Experiment gives ScNi5 (P6/mmm) a volume of 12.34 Å³/atom (diffraction). At the HSE level, ScNi₅ [F4̄3m, #216] shows a mean atomic volume of 12.1 A^3/atom.
According to r²SCAN, Ra2AsI [R-3m] has a mean atomic volume of 46.2 A^3/atom.
According to PET-OMat-S (machine-learned potential), CdB [R-3m] has a mean atomic volume of 14.0 A^3/atom.
According to GGA-PBEsol, LaMgZn₂Al₂ [P3̄m1, #164] has a mean atomic volume of 19.9 A^3/atom.
At the r²SCAN level, BeHgS2 [Pmn21] shows a mean atomic volume of 19.3 A^3/atom.
At the MACE-MPA-0 (machine-learned potential) level, RbICl [P1̄, #2] shows a mean atomic volume of 44.2 A^3/atom.
Experimentally, Na2UO4 (Pccn) has a volume of 14.49 Å³/atom (diffraction). According to HISS+SOC, sodium monouranate (Na₂UO₄) [I4/mmm, #139] has a mean atomic volume of 15.4 A^3/atom.
At the r²SCAN level, NaLuO₂ [P6₃/mmc, #194] shows a mean atomic volume of 13.2 A^3/atom.